Computed values

RhPtNiAl$_{3}$ [P4mm, No. 99] / SevenNet-l3i5 (machine-learned potential) / G$_{VRH}$ 29.69 GPa / aggregate Young's modulus Y (VRH) 84.51 GPa / stiffness matrix element C11 196.4 GPa / stiffness matrix element C12 182.1 GPa / stiffness matrix element C13 176.3 GPa / stiffness matrix element C33 190.3 GPa
cubic BAs [F-43m], -1.2% biaxial strain in the (110) plane / DFT-PBEsol / G$_{VRH}$ 131.7 GPa / aggregate Young's modulus Y (VRH) 307.0 GPa / energy difference ΔE with respect to the unstrained lattice 4.586 meV per atom / direction-averaged in-plane stress σ$_{ip}$ (positive for tension) -4.469 GPa / Poisson's ratio (Hill) 0.166 [expt.: unstrained BAs (cubic, F-43m): Young's modulus = 388 GPa (single crystal), Poisson's ratio = 0.22; unstrained BAs (zincblende, F-43m): shear modulus = 128 GPa (single crystal, averaged)]
AlN, 8 GPa / DFT-PBEsol / G$_{VRH}$ 120.4 GPa / aggregate Young's modulus Y (VRH) 307.9 GPa / stiffness matrix element C11 412.5 GPa / stiffness matrix element C12 168.8 GPa / stiffness matrix element C13 137.6 GPa [expt.: AlN (P63mc) at ambient pressure: shear modulus = 128 GPa (isotropic average), C13 = 99 GPa; AlN (hexagonal, P63mc) at ambient pressure: Young's modulus = 350 GPa (ceramic); AlN (wurtzite, P63mc) at ambient pressure: C11 = 410 GPa (300 K), C12 = 140 GPa (300 K)]
anatase-type ZrO$_{2}$ / DFT-PBEsol / G$_{VRH}$ 38.00 GPa / aggregate Young's modulus Y (VRH) 106.7 GPa / stiffness matrix element C11 332.8 GPa / stiffness matrix element C12 108.2 GPa / stiffness matrix element C13 143.3 GPa / stiffness matrix element C33 218.9 GPa [expt.: ZrO2 (monoclinic, P21/c): shear modulus = 96.5 GPa; ZrO2 (phase not stated): Young's modulus = 205 GPa (298 K)]
WSiC$_{2}$ [P6$_{3}$mc, No. 186] / PET-OMAD-S (machine-learned potential) / G$_{VRH}$ 77.20 GPa / aggregate Young's modulus Y (VRH) 207.8 GPa / stiffness matrix element C11 338.8 GPa / stiffness matrix element C12 149.2 GPa / stiffness matrix element C13 153.5 GPa / stiffness matrix element C33 453.4 GPa
TiCu2In [Fm-3m], on the lattice of TiCu2Al / PET-OMAD-S (machine-learned potential) / G$_{VRH}$ 63.85 GPa / aggregate Young's modulus Y (VRH) 173.2 GPa / stiffness matrix element C11 235.5 GPa / stiffness matrix element C12 184.1 GPa / stiffness matrix element C44 115.5 GPa / Poisson's ratio (Hill) 0.356
wurtzite BeO / PET-OMAD-S (machine-learned potential) / G$_{VRH}$ 143.1 GPa / aggregate Young's modulus Y (VRH) 349.6 GPa / stiffness matrix element C11 413.7 GPa / stiffness matrix element C12 125.4 GPa / stiffness matrix element C13 82.49 GPa / stiffness matrix element C33 476.7 GPa [expt.: shear modulus = 162 GPa, Young's modulus = 352 GPa (ceramic, 99.5% BeO), C11 = 470 GPa (bromellite, 298 K), C12 = 126.5 GPa (wurtzite, single crystal, 298 K, adiabatic), C13 = 88.4 GPa (bromellite, single crystal), C33 = 491.6 GPa (wurtzite, single crystal, 298 K, adiabatic)]
rock-salt RbCl [Fm-3m] / DFT-PBE / G$_{VRH}$ 7.66 GPa / aggregate Young's modulus Y (VRH) 19.47 GPa / stiffness matrix element C11 31.81 GPa / stiffness matrix element C12 5.41 GPa / stiffness matrix element C44 5.23 GPa / Poisson's ratio (Hill) 0.272 [expt.: shear modulus = 7.5 GPa (cubic, 293 K, polycrystalline average calculated from single-crystal elastic data), Young's modulus = 19.73 GPa (NaCl structure, polycrystal, 298 K, Voigt-Reuss-Hill average of single-crystal constants, from single-crystal elastic constants), C11 = 36.45 GPa (rock salt, single crystal), C12 = 6.12 GPa (cubic, single crystal, 300 K), C44 = 4.7 GPa (single crystal, 300 K), Poisson's ratio = 0.29 (cubic, 293 K, polycrystalline average calculated from single-crystal elastic data)]
rhombohedral Ca2AsBr [R-3m] / PET-OMAD-S (machine-learned potential) / G$_{VRH}$ 20.10 GPa / aggregate Young's modulus Y (VRH) 49.68 GPa / stiffness matrix element C11 66.16 GPa / stiffness matrix element C12 18.17 GPa / stiffness matrix element C13 16.85 GPa / stiffness matrix element C33 48.76 GPa
AgAlTe2 [I-42d] / DFT-PBEsol / G$_{VRH}$ 17.55 GPa / aggregate Young's modulus Y (VRH) 47.15 GPa / stiffness matrix element C11 66.17 GPa / stiffness matrix element C12 42.30 GPa / stiffness matrix element C13 42.97 GPa
TiMo$_{2}$ [I4/mmm, No. 139] / PET-OMat-S (machine-learned potential) / G$_{VRH}$ 59.71 GPa / aggregate Young's modulus Y (VRH) 162.1 GPa / stiffness matrix element C11 311.6 GPa / stiffness matrix element C12 132.7 GPa / stiffness matrix element C13 135.7 GPa / stiffness matrix element C33 274.5 GPa
ZnSe, 3 GPa / PET-OMAD-S (machine-learned potential) / G$_{VRH}$ 27.74 GPa / aggregate Young's modulus Y (VRH) 74.15 GPa / stiffness matrix element C11 97.50 GPa / stiffness matrix element C12 64.50 GPa / stiffness matrix element C44 39.29 GPa / Poisson's ratio (Hill) 0.336 [expt.: ZnSe (F-43m) at ambient pressure: shear modulus = 29 GPa (polycrystal, 298 K), C11 = 81 GPa (298 K), Poisson's ratio = 0.306 (polycrystal, ultrasonic pulse-echo overlap); ZnSe (cubic ZnS structure, F-43m) at ambient pressure: C44 = 44.1 GPa; ZnSe (cubic, F-43m) at ambient pressure: C12 = 50.2 GPa (single crystal, 298 K); ZnSe (zincblende, F-43m) at ambient pressure: Young's modulus = 67 GPa]
tetragonal PtS / PET-OMAD-S (machine-learned potential) / G$_{VRH}$ 29.25 GPa / aggregate Young's modulus Y (VRH) 81.85 GPa / stiffness matrix element C11 183.2 GPa / stiffness matrix element C12 66.97 GPa / stiffness matrix element C13 129.3 GPa / stiffness matrix element C33 290.9 GPa
Hg$_{2}$ZnTe$_{3}$ [I$\bar{4}$m2, No. 119] / DFT-PBEsol / G$_{VRH}$ 16.41 GPa / aggregate Young's modulus Y (VRH) 43.83 GPa / stiffness matrix element C11 70.34 GPa / stiffness matrix element C12 25.35 GPa / stiffness matrix element C13 37.83 GPa / stiffness matrix element C33 57.02 GPa
ordered AlAs$_{0.5}$Sb$_{0.5}$ [P$\bar{4}$m2, No. 115] / PET-OMat-S (machine-learned potential) / G$_{VRH}$ 32.75 GPa / aggregate Young's modulus Y (VRH) 82.56 GPa / stiffness matrix element C11 107.7 GPa / stiffness matrix element C12 22.56 GPa / stiffness matrix element C13 42.12 GPa / stiffness matrix element C33 87.74 GPa
ScAu$_{2}$Al [Fm$\bar{3}$m, No. 225] / PET-OMAD-S (machine-learned potential) / G$_{VRH}$ 25.80 GPa / aggregate Young's modulus Y (VRH) 72.16 GPa / stiffness matrix element C11 139.9 GPa / stiffness matrix element C12 107.7 GPa / stiffness matrix element C44 35.39 GPa / Poisson's ratio (Hill) 0.399
zinc-blende AlP [F-43m], -4.5% biaxial strain in the (001) plane / DFT-PBEsol / G$_{VRH}$ 42.90 GPa / aggregate Young's modulus Y (VRH) 113.2 GPa / energy difference ΔE with respect to the unstrained lattice 35.92 meV per atom / direction-averaged in-plane stress σ$_{ip}$ (positive for tension) -6.560 GPa / Poisson's ratio (Hill) 0.319
InGaAsP3 [P3m1] / GFN1-xTB (tight binding) / G$_{VRH}$ 15.26 GPa / aggregate Young's modulus Y (VRH) 42.30 GPa / stiffness matrix element C11 104.9 GPa / stiffness matrix element C12 88.84 GPa / stiffness matrix element C13 24.17 GPa / stiffness matrix element C33 91.81 GPa
calcite LuBO3 [R-3c] / DFT-PBEsol / G$_{VRH}$ 66.10 GPa / aggregate Young's modulus Y (VRH) 173.7 GPa / stiffness matrix element C11 294.8 GPa / stiffness matrix element C12 126.8 GPa / stiffness matrix element C13 111.2 GPa
B2 TiRu [Pm$\bar{3}$m, No. 221], 9 GPa / PET-OMAD-S (machine-learned potential) / G$_{VRH}$ 117.2 GPa / aggregate Young's modulus Y (VRH) 303.2 GPa / stiffness matrix element C11 453.2 GPa / stiffness matrix element C12 140.7 GPa / stiffness matrix element C44 96.52 GPa / Poisson's ratio (Hill) 0.294
HfGeO$_{4}$ [I4$_{1}$md, No. 109] / PET-OMAD-S (machine-learned potential) / G$_{VRH}$ 97.21 GPa / aggregate Young's modulus Y (VRH) 252.8 GPa / ω$_{max}$(Γ) of the simulation cell 819.5 cm⁻¹ / E$_{mix}$ (ref. GeO$_{2}$ and HfO$_{2}$, both P42/mnm) 82.20 meV per atom / Poisson's ratio (Hill) 0.300 / longitudinal wave velocity of the polycrystalline aggregate 6.533 km s⁻¹
LiCuGa$_{2}$Te$_{4}$ [I$\bar{4}$, No. 82] / PET-OMAD-S (machine-learned potential) / G$_{VRH}$ 17.44 GPa / aggregate Young's modulus Y (VRH) 45.76 GPa / ω$_{max}$(Γ) of the simulation cell 361.7 cm⁻¹ / E$_{mix}$ (ref. LiGaTe$_{2}$ and CuGaTe$_{2}$, both I$\bar{4}$2d) 6.583 meV per atom / Poisson's ratio (Hill) 0.312 / longitudinal wave velocity of the polycrystalline aggregate 3.448 km s⁻¹
InGaPAs [R3m, No. 160] / DFT-PBEsol / G$_{VRH}$ 36.49 GPa / aggregate Young's modulus Y (VRH) 92.73 GPa / stiffness matrix element C11 122.0 GPa / stiffness matrix element C12 42.52 GPa / stiffness matrix element C13 35.82 GPa
CsCl-type IrGa [Pm-3m] / DFT-PBEsol / G$_{VRH}$ 49.04 GPa / aggregate Young's modulus Y (VRH) 137.9 GPa / stiffness matrix element C11 281.3 GPa / stiffness matrix element C12 227.5 GPa / stiffness matrix element C44 73.20 GPa / Poisson's ratio (Hill) 0.406
MgAgSb [F$\bar{4}$3m, No. 216] / PET-OMAD-S (machine-learned potential) / G$_{VRH}$ 15.25 GPa / aggregate Young's modulus Y (VRH) 42.26 GPa / stiffness matrix element C11 69.17 GPa / stiffness matrix element C12 58.21 GPa / stiffness matrix element C44 29.32 GPa / Poisson's ratio (Hill) 0.386 [expt.: MgAgSb (I-4c2): Young's modulus = 55 GPa (polycrystal, nanostructure, indentation)]
TiPdSi [P4/nmm, No. 129] / MACE-MPA-0 (machine-learned potential) / G$_{VRH}$ 54.29 GPa / aggregate Young's modulus Y (VRH) 142.9 GPa / stiffness matrix element C11 175.2 GPa / stiffness matrix element C12 128.8 GPa / stiffness matrix element C13 100.3 GPa / stiffness matrix element C33 162.4 GPa
ordered AlP$_{0.5}$Sb$_{0.5}$ [R3m, No. 160] / PET-OMAD-S (machine-learned potential) / G$_{VRH}$ 30.37 GPa / aggregate Young's modulus Y (VRH) 78.60 GPa / stiffness matrix element C11 105.6 GPa / stiffness matrix element C12 41.38 GPa / stiffness matrix element C13 39.77 GPa / stiffness matrix element C33 119.9 GPa
rutile HfO$_{2}$ / DFT-PBEsol / G$_{VRH}$ 105.9 GPa / aggregate Young's modulus Y (VRH) 275.2 GPa / stiffness matrix element C11 283.3 GPa / stiffness matrix element C12 202.3 GPa / stiffness matrix element C13 157.3 GPa / stiffness matrix element C44 105.1 GPa [expt.: HfO2 (P21/c): shear modulus = 109.2 GPa (powder, sonic resonance at room temperature); HfO2 (monoclinic, P21/c): Young's modulus = 246 GPa (ceramic, 298 K)]
ordered Ga$_{0.5}$Al$_{0.5}$N [P4/mmm, No. 123], (001) biaxial strain, ε = -2.4% / DFT-PBEsol / G$_{VRH}$ 202.1 GPa / aggregate Young's modulus Y (VRH) 487.2 GPa / stiffness matrix element C11 660.8 GPa / stiffness matrix element C12 80.34 GPa / stiffness matrix element C13 174.6 GPa
BaAgTeF [P4/nmm, No. 129] / PET-OMAD-S (machine-learned potential) / G$_{VRH}$ 15.64 GPa / aggregate Young's modulus Y (VRH) 42.00 GPa / stiffness matrix element C11 82.70 GPa / stiffness matrix element C12 28.73 GPa / stiffness matrix element C13 37.37 GPa / stiffness matrix element C33 44.96 GPa
SrAlGeH [P3m1, No. 156] / DFT-PBEsol / G$_{VRH}$ 42.37 GPa / aggregate Young's modulus Y (VRH) 100.1 GPa / stiffness matrix element C11 144.4 GPa / stiffness matrix element C12 38.15 GPa / stiffness matrix element C13 22.79 GPa
ScInGaN$_{3}$ [P3m1, No. 156], (0001) biaxial strain, ε = +0.75% / DFT-PBEsol / G$_{VRH}$ 99.50 GPa / aggregate Young's modulus Y (VRH) 254.9 GPa / stiffness matrix element C11 357.2 GPa / stiffness matrix element C12 131.7 GPa / stiffness matrix element C13 96.02 GPa